InB5N4P2 (Amm2, #38) / DFT-LDA (remark: doubtful: it includes the strain energy of another functional's geometry) / formation energy per atom -0.1 eV/atom
ZrTiO4 (I-4m2, #119), +4.5% biaxial strain in the (001) plane, other dimensions held / WC / calculated band-gap energy 2.0 eV [measured: unstrained ZrTiO4 (alloy, Pbcn): band gap 3.65 eV (diffuse reflectance at room temperature)]
SnSi3O8 (P3, #143) / HSE06 hybrid DFT / calculated lowest direct band-gap energy E_dir 5.188 eV
Al2PAs (R3m, #160), +1.5% biaxial strain in the (0001) plane, other dimensions held / r2SCAN+D4 / calculated band-gap energy 1.8 eV
TaV3Pd2C (Fd-3m, #227) / DFT (PBE) / largest local spin magnetic moment μ_spin 0.000 Bohr magnetons
NiCoO2 (R-3m, #166) / DFT (PBE) (remark: doubtful) / N(E) within ~0.2 eV of E_F 0.407 states/eV per atom / average band velocity magnitude at E_F 2.424 10⁵ m/s
Mn3SnC (Pm-3m, #221) / PET-OMat-S (machine-learned potential) / cell volume per atom 12 Å³ per atom
Ba2SrTi3O9 (Cm, #8), +0.5% biaxial strain in the (001) plane / rigid-ion Morse (force field) (remark: doubtful) / cell volume per atom 13 Å³ per atom
MnCrOS (Pm, #6) / DFT (PBE) / formation energy per atom -0.9 eV/atom
B2 WMo / SevenNet-0 (machine-learned potential) / cell volume per atom 16 Å³ per atom
GdSeS (P4/nmm), +3.38% shear strain between [100] and [001] / DFT (PBE) / mean nearest-neighbor separation 2.826 Å / shortest S–neighbor distance in the first coordination shell 2.825 Å / longest S bond length in the first coordination shell 2.919 Å
Al4Se3S (P3m1, #156) / PBE0 / calculated band-gap energy 2.5 eV
Fe3Co2Ni (P-3m1, #164) / DFT (PBEsol) / formation energy per atom 0.0 eV/atom
Mg8Se2Te3S3 (Pm) / DFT (PBE) / electron effective mass m* 0.23 m0
Al2S3 (R-3c, #167) / AM05 / calculated lowest direct band-gap energy E_dir 2.725 eV [measured: Al2S3 (P61): band gap 4.1 eV]
CoCuAl2 (P4/mmm, #123), at 4 GPa / DFT (PBEsol) / net spin moment 0.1 μ_B/atom
In2ScAlN4 (R3m, #160), -0.5% biaxial strain in the (0001) plane / SevenNet-0 (machine-learned potential) / strain energy per atom 0.678 meV atom⁻¹ / avg. in-plane stress (+ = tension) -1.870 GPa
BaTiO3 (Amm2, #38), at 6 GPa / GW (G₀W₀@LDA) / calculated lowest direct band-gap energy E_dir 4.044 eV [measured: BaTiO3 (P4mm) at ambient pressure: smallest direct gap 3.05 eV (298 K, optical absorption)]
AlNbO4 (P-4m2, #115) / PBE0@PBE / calculated lowest direct band-gap energy E_dir 4.904 eV
SnSiSe4 (C2, #5) / HSE06@PBE / calculated band-gap energy 1.8 eV
SnSi2Ge3 (P3m1, #156), +1% uniaxial strain along [0001] / SevenNet-l3i5 (machine-learned potential) (remark: without LO-TO splitting) / highest optical phonon frequency at Γ 331 cm⁻¹
LiIn (Pm-3m, #221) / DFT-LDA / cell volume per atom 18 Å³ per atom [measured: LiIn (Fd-3m): volume 19.53 Å³/atom (diffraction)]
ZrSi2O6 (C222, #21), -2% uniaxial strain along [100] / optB88-vdW / calculated lowest direct band-gap energy E_dir 5.062 eV
Ta3CN2 (Amm2, #38), -0.5% biaxial strain in the (001) plane / DFT (PBE) / longest Ta bond length in the first coordination shell 2.188 Å / ε_⊥ (normal to the (001) plane) 0.368 %